DFT results

LAK predicts that monoclinic CdGeI4 (space group No. 6) has a calculated band gap of 2.26 eV.

LDA predicts that orthorhombic ordered W0.5Mo0.5Si2 (010) (space group No. 65) (film 11.7 angstroms in thickness) has a vacuum work function of 4.67 eV.

SevenNet-l3i5 (machine-learned potential) predicts that a neutral vacancy on the Ge sublattice (VGe) (site 5 of 7) in rhombohedral ordered Ge0.7Si0.3 (space group No. 160) (supercell of 30 atoms, under silicon-rich conditions) has a formation enthalpy of 1.42 eV.

LDA predicts that monoclinic ordered In0.75Ga0.25Te0.5Se0.5 (100) (space group No. 5) (film 8.1 angstroms in thickness) (remark: doubtful: the cells may differ in a second way, such as a distortion that only some of them made, so their differences needn't come from the stated change) has an electron affinity (EA) of 4.67 eV.

GGA-PBE gives NaLiTa2O6 (space group R3) (remark: doubtful: it includes the strain energy of another functional's geometry) a ΔH_f of -2.62 eV per atom.

PBE+D3(BJ) predicts that a sheet of monoclinic ordered Hf0.5Ti0.5SSe (space group No. 8) (1 layer thick) has a VBM depth below vacuum of 5.47 eV.

r²SCAN predicts that thortveitite-type Mg2As2O7 (110) (space group No. 12) (film 15.5 angstroms in thickness) has a VBM depth below vacuum of 7.99 eV.

GFN1-xTB (tight binding) predicts that BC8 C has a V/N of 5.4 Å³ per atom. As measured, C (Fd-3m) has a volume of 5.67 Å³/atom (293 K, diffraction).

GGA-PBE predicts that a neutral Hf antisite on the Zr site (HfZr) (next to 6 N) in trigonal HfZr2CN2 (space group No. 156) (24-site supercell, all Δμ = 0 relative to the elemental phases) has a formation enthalpy of -0.01 eV.

GGA-PBE gives tetragonal ordered Sn0.25Si0.25Ge0.5 (space group No. 115) a calculated band gap of 0.00 eV.

SCAN predicts that Rb substituting for Ba (site 1 of 3) in Ba5SrO6 (space group C2/m) (1 in 10) has a maximum local spin moment of 0.119 μ_B.

GGA-PBEsol predicts that orthorhombic ordered TaAs0.5P0.5 (010) (space group No. 44) (film 3.4 angstroms in thickness) has an electron affinity (EA) of 4.83 eV.